{"compound": "orthorhombic ordered Sn0.5Ge0.5O2", "space_group": "Cmmm", "method": "PBEsol", "volume [Å³ per atom]": 10.8}
{"compound": "antifluorite beryllium carbide", "measured": "Young's modulus = 317 GPa", "method": "PBE", "shear modulus (Hill average) [GPa]": 229.6, "Young's modulus (Hill average) [GPa]": 499.1, "elastic constant C11 [GPa]": 569.0, "elastic constant C12 [GPa]": 17.66, "elastic constant C44 [GPa]": 203.1}
{"compound": "wurtzite zinc sulfide", "space_group": "P63mc", "measured": "a = 3.82, c = 6.26 Å (hexagonal), density = 4.09 g/cm³ (wurtzite 2H, X-ray density)", "method": "PBEsol", "lattice constant a [Å]": 3.783, "lattice constant c [Å]": 6.211, "density [g/cm³]": 4.203, "mean distance to the nearest neighbour [Å]": 2.320, "shortest distance from S to its first shell of neighbours [Å]": 2.320, "longest distance from S to its first shell of neighbours [Å]": 2.324}
{"compound": "trigonal AlGa2P3", "space_group": "P3m1", "method": "PBEsol", "elastic constant C33 [GPa]": 171.6, "elastic constant C44 [GPa]": 44.56, "Poisson's ratio (Hill average)": 0.253, "Vickers hardness (empirical estimate) [GPa]": 7.631, "longitudinal speed of sound in a polycrystal [km/s]": 6.564, "transverse speed of sound in a polycrystal [km/s]": 3.773}
{"compound": "tetragonal Al3NiPtCo", "space_group": "P4mm", "method": "PET-OMat-S (machine-learned potential)", "volume [Å³ per atom]": 12.8}
{"compound": "cubic AlB3P4", "space_group": "P-43m", "method": "PET-OMAD-S (machine-learned potential)", "volume [Å³ per atom]": 13.7}
{"compound": "elpasolite cesium silver antimony chloride", "measured": "a = 10.701 Å (powder X-ray diffraction)", "method": "PBEsol", "density [g/cm³]": 3.987, "mean distance to the nearest neighbour [Å]": 2.859, "lattice constant a [Å]": 10.57, "mean distance from the Sb site to its 6 nearest neighbours [Å]": 2.639}
{"compound": "cubic perovskite potassium magnesium fluoride", "system": "under 6 GPa pressure", "method": "PW91", "calculated band gap [eV]": 7.90}